Simulation summary

Formula & Symmetry & Case & measured & Functional & Remark & Result \\
\hline
Nb$_3$W$_5$ & Im-3m & neutral interstitial carbon (C$_\text{i}$), supercell size: 32 atoms & - & PBEsol & - & electronic density of states near the Fermi level (within about 0.4 eV) 0.495 states/eV per atom \\
CaGa2Al & Pnma & (001) surface, 5.6 Å film & - & PBEsol & - & vacuum work function 3.82 eV \\
YCrO$_4$F & C2/m & bromine atom occupying an oxygen lattice site (BrO) (site 1 of 3), site fraction 1/16 & - & r2SCAN & - & net spin magnetic moment per cell 1 μB; max. atomic spin moment m$_s$ 0.782 μB \\
HfSbTe(100) slab & Immm & film thickness 9.6 Å & - & HSE06 & doubtful: it includes the strain energy of another functional's geometry & E$_{surf}$ 1.08 J/m^2 \\
Co5Ag3 & Imm2 & (100) surface, 3.9 Å film & - & r2SCAN & - & electronic density of states near the Fermi level (within about 0.2 eV) 0.593 states/eV per atom; spin polarisation near the Fermi level -41.77 %; max. atomic spin moment m$_s$ 2.145 μB \\
Cd3S2Se & P63mc & (10-10) surface, 7.3 Å film & - & CHGNet 0.3.0 (machine-learned potential) & - & E$_{surf}$ 0.18 J/m^2 \\
BaCa$_3$Pd(10-10) slab & P6$_3$/mmc & film thickness 21.1 Å & - & r²SCAN+SOC & - & vacuum work function 2.49 eV \\
orthorhombic perovskite NaOsO$_3$ & - & - & band gap 0.1 eV (extrapolated to 0 K, by optical conductivity) & HSEsol+SOC & - & computed energy band gap 0.00 eV \\